Calculated properties

Within HSE06 hybrid DFT, KMg4SbBi2 (space group P4/mmm, no. 123) is found to have a calculated direct band gap of 1.229 eV.
Measurements on GaAl2N3 (alloy, P63mc) find a band gap of 4.87 eV (film, optical transmittance and reflectance). Within HSE06@PBE, GaAl2N3 (space group I-4m2, no. 119) (-2% (001) biaxial strain) is found to have a calculated direct band gap of 4.681 eV.
InAlAsP (space group P222_1, no. 17) was studied in LC-ωPBE+SOC, where its calculated direct band gap equals 6.031 eV.
Hf2TaIrO8 (space group Cmm2, no. 35) was studied in HSE06 hybrid DFT, where its calculated direct band gap equals 2.495 eV.
Within N12, BeCdO2 (space group P-4m2, no. 115) is found to have a calculated direct band gap of 1.148 eV.
Au2AsPSe8 (space group P1, no. 1) was studied in vdW-DF-cx, where its calculated direct band gap equals 0.623 eV.
Within DFT (PBEsol), B5Bi2As2Sb (space group R3m, no. 160) (+2% (0001) biaxial strain, out-of-plane dimension fixed) is found to have a calculated direct band gap of 0.202 eV.
Sc2C3N6 (space group R-3c, no. 167) was studied in r2SCAN+SOC, where its calculated direct band gap equals 3.731 eV.
LiGaSeS (space group I2_12_12_1, no. 24) was studied in HLE16, where its calculated direct band gap equals 3.384 eV.
TiZr3SSe7 (space group P3m1) (-0.5% biaxial strain in the (0001) plane) was studied in HSE06+D3, where its calculated direct band gap equals 0.868 eV, its strain energy Es equals 0.524 meV per atom and its average of the two in-plane principal stresses (tension taken as positive) equals -0.746 GPa.
Experimentally, unstrained SnS2 (CdI2 type, P-3m1) has a smallest direct gap of 2.88 eV (single crystal, forbidden direct transitions, optical absorption). Within HSE06+D3(BJ), 2H-SnS2 (space group P-3m1, no. 164) (-4.5% (0001) biaxial strain, out-of-plane dimension fixed) is found to have a calculated direct band gap of 2.828 eV.
Within HSE12s, Ga3Al4P3As4 (space group R3m, no. 160) (using the In3Al4P3As4 cell parameters) is found to have a calculated direct band gap of 1.527 eV.
Within DFT-LDA, NaCu3S2 (space group P-3m1, no. 164) (remark: doubtful: it relaxed to a cell whose proportions differ from the given one's by over 8%) is found to have a calculated direct band gap of 1.089 eV.
RbCdYBr5Cl (space group P1, no. 1) (+2% [001] uniaxial strain) was studied in HSE06 hybrid DFT, where its calculated direct band gap equals 4.678 eV.
CsRbLi2S2 (space group P4mm) was studied in PBE0, where its calculated direct band gap equals 4.458 eV.
ordered CdSe0.75Te0.25 (space group Pmm2, no. 25) was studied in DFT (PBEsol), where its calculated direct band gap equals 0.326 eV.
Experimentally, CdAl2S4 (tetragonal, I-4) has a band gap of 4.2 eV (approximate). CdAl2S4 (space group R-3m, no. 166) was studied in r2SCAN+D3(BJ), where its calculated direct band gap equals 2.128 eV.
P2SSe2 (space group C2/m, no. 12) (using the As2SSe2 cell parameters) was studied in HSE06+D3(BJ), where its calculated direct band gap equals 0.873 eV.
CsSbO2 (space group C2/c, no. 15) (using the RbSbO2 cell parameters) was studied in DFT (PBEsol), where its calculated direct band gap equals 2.304 eV.
ordered Zn0.5Hg0.5S (space group Pmn2_1, no. 31) (+0.75% (001) biaxial strain) was studied in HSE06 hybrid DFT, where its calculated direct band gap equals 1.510 eV.
TlCdRhI6 (space group P312, no. 149) was studied in HSE06 hybrid DFT, where its calculated direct band gap equals 2.145 eV.
Within B1WC, GaAl3As3Sb (space group P3m1, no. 156) (-2.4% (0001) biaxial strain) is found to have a calculated direct band gap of 1.077 eV, a strain energy Es of 14.68 meV per atom and an average of the two in-plane principal stresses (tension taken as positive) of -4.101 GPa.
Ba2CdB2O6 (space group C2/m, no. 12) (+3% [010] uniaxial strain) was studied in N12, where its calculated direct band gap equals 3.508 eV.
Measurements on unstrained MgGa2Se4 (R-3m) find a band gap of 2.2 eV (290 K, optical absorption). MgGa2Se4 (space group R-3m, no. 166) (using the MgAl2Se4 cell parameters) was studied in HSE06+D3, where its calculated direct band gap equals 1.355 eV.
Within MN12-SX, Li6S2Se (space group I4/mmm) (-1.5% biaxial strain in the (001) plane) is found to have a calculated direct band gap of 4.224 eV.
In the lab, unstrained AgAlS2 (chalcopyrite, I-42d) shows a band gap of 3.13 eV. AgAlS2 (space group P3m1, no. 156) (-1.5% (0001) biaxial strain) was studied in HISS, where its calculated direct band gap equals 3.388 eV.
K2NaInI4 (space group P2/m, no. 10) (-0.75% [010] uniaxial strain) was studied in HISS+SOC, where its calculated direct band gap equals 3.681 eV.
Within OFR2, BaCO3 (space group R3m, no. 160) (-0.5% (0001) biaxial strain) is found to have a calculated direct band gap of 4.804 eV.
Within HSE06 hybrid DFT, InGaS2 (space group Pmn21) (-2.4% uniaxial strain along [010]) is found to have a calculated direct band gap of 2.964 eV.
Within evGW0@r2SCAN, SrNiF6 (space group R-3) is found to have a calculated direct band gap of 6.415 eV.
CsGaSbH (space group P3m1, no. 156) was studied in DD-RSH-CAM, where its calculated direct band gap equals 1.220 eV.
ZnWO4 (space group P2/c) (-2% uniaxial strain along [010]) was studied in r2SCAN+SOC, where its calculated direct band gap equals 3.344 eV.